Calculated properties

SmFe4Co5Ge4 in I4/mcm was studied in DFT-PBE, where its volume equals 13.2 Å³ per atom.
PdCs<sub>2</sub>F<sub>6</sub> in #225 (+1% uniaxial strain along [111]) was studied in DFT-PBEsol (remark: doubtful), where its hole mass (harmonic mean over directions) equals 5.920 m_e.
Within DFT-PBEsol, CrTiN in #156 (on the lattice of TiWN) (remark: doubtful) is found to have a density of states within about 0.2 eV of the Fermi level of 0.507 states/eV per atom, a mean Fermi velocity of 3.101 10⁵ m/s, a Drude plasma energy (mean over directions) of 3.445 eV, a Drude plasma energy (in the basal plane) of 3.430 eV, a Drude plasma energy (along c) of 3.474 eV and a resistivity times mean free path, ρλ (mean over directions) of 14.44 10⁻¹⁶ Ω m².
ZnS in P63mc (+0.8% biaxial strain in the (0001) plane) was studied in PET-MAD-S 1.6 (machine-learned potential), where its energy relative to the unstrained cell equals 1.189 meV/atom and its mean in-plane stress, positive in tension equals 1.206 GPa.
In experiments on unstrained Co2Sr3O5Cl2 (I4/mmm), the volume is 15.06 Å³/atom (diffraction). Within PBE+D3(BJ), Co<sub>2</sub>Sr<sub>3</sub>O<sub>5</sub>Cl<sub>2</sub> in #139 (+1.5% uniaxial strain along [110]) is found to have a volume of 14.9 Å³ per atom.
Within DFT-PBEsol, Sr<sub>2</sub>H<sub>3</sub>NO<sub>6</sub> in #189 (remark: doubtful) is found to have a hole mass (harmonic mean over directions) of 3.931 m_e.
Hf2SnGeO8 in Immm (+2.4% uniaxial strain along [100]) was studied in DFT-PBE, where its calculated smallest direct gap equals 1.964 eV.
Within Stillinger-Weber (force field), Zn7S2Se5 in R3m (+1.5% uniaxial strain along [0001]) is found to have an energy relative to the unstrained cell of 1.386 meV/atom and a uniaxial stress, positive in tension of 1.359 GPa.
Within DFT-r2SCAN, VWN2 in R-3m (at 20 GPa) (remark: doubtful) is found to have a density of states within about 0.2 eV of the Fermi level of 0.699 states/eV per atom and a mean Fermi velocity of 3.848 10⁵ m/s.
As measured, Mg2Si (Fm-3m) has a Debye temperature of 578 K (from elastic constants, from measured elastic constants). magnesium silicide in #225 was studied in SevenNet-0 (machine-learned potential), where its longitudinal speed of sound in a polycrystal equals 6.477 km/s, its transverse speed of sound in a polycrystal equals 3.316 km/s and its elastic Debye temperature equals 397.9 K.
Co<sub>3</sub>PdGeSi<sub>3</sub> in #146 was studied in r2SCAN+rVV10, where its volume equals 11.7 Å³ per atom.
Within vdW-DF-C09, In<sub>4</sub>CuAg in #97 is found to have a volume of 20.8 Å³ per atom.
ZrPbAg<sub>2</sub>S<sub>4</sub> in #12 was studied in DFT-PBEsol, where its calculated smallest direct gap equals 0.219 eV.
Within PBEsol+D3, Ga<sub>2</sub>InLuO<sub>6</sub> in #146 (-0.8% biaxial strain in the (0001) plane) (remark: doubtful) is found to have a hole mass (harmonic mean over directions) of 2.362 m_e.
AlB3N4 in Imm2 was studied in HSE06@PBE, where its calculated band gap equals 4.00 eV.
Co<sub>3</sub>Fe in #25 (-1% biaxial strain in the (001) plane) was studied in DFT-PBEsol, where its lattice constant a equals 2.442 Å, its lattice constant b equals 4.007 Å, its lattice constant c equals 4.308 Å, its density equals 9.162 g/cm³, its mean distance to the nearest neighbour equals 2.442 Å and its shortest distance from Co to its first shell of neighbours equals 2.442 Å.